DFT results

compound; space group; system; measured; theory; remark; V/N [Å³ per atom]
GaNi2Mg; P63/mmc, No. 194; -; -; r²SCAN; -; 13.8
Al3Ga2As5; Imm2; -; -; PET-MAD-S 1.6 (machine-learned potential); -; 22.9
HfTiCN; P4mm, No. 99; -; -; PBEsol; -; 10.8
CuLa2; I4/mcm, No. 140; -; -; HSEsol; -; 28.0
TiBaLi2O4; I-42m, No. 121; -; -; MACE-MPA-0 (machine-learned potential); -; 13.8
Al2BP3; P3m1, No. 156; +3% [0001] uniaxial strain; -; r²SCAN; -; 17.9
Ni2LiP2; I4/mmm, No. 139; (001) biaxial strain, ε = +4.5%; unstrained Ni2LiP2 (I4/mmm): volume = 13.04 Å³/atom (diffraction); SG4; -; 13.3
Zn3HgS2Te2; R3m, No. 160; -; -; r²SCAN; -; 25.4
PbHfSi2O8; I-4m2, No. 119; -; -; LDA; -; 11.0
rock salt cadmium sulphide; -; -; CdS (F-43m): volume = 24.81 Å³/atom (diffraction); PBEsol; -; 19.8
strontium aluminate (SrAl2O4); C2, No. 5; (010) biaxial strain, ε = +0.75%; unstrained SrAl2O4 (P21): volume = 13.71 Å³/atom (diffraction); PET-OMat-S (machine-learned potential); -; 14.4
CdMg2P2; P3m1, No. 156; -; -; SCAN; -; 19.8
ζ′-SnAu5; -; at 10 GPa; SnAu5 (R32) at ambient pressure: volume = 17.88 Å³/atom (diffraction); r²SCAN; -; 17.3
InBrCl2; P1, No. 1; -; -; PET-OMAD-S+D3(BJ) (machine-learned potential); -; 26.5
Pd6GeSi2; P-62m, No. 189; -; -; SevenNet-0 (machine-learned potential); doubtful: it relaxed to a cell whose proportions differ from the given one's by over 8%; 15.0
D03 GaFe3; Fm-3m, No. 225; at 6 GPa; GaFe3 (Pm-3m) at ambient pressure: volume = 12.67 Å³/atom (diffraction); HSE06; -; 12.3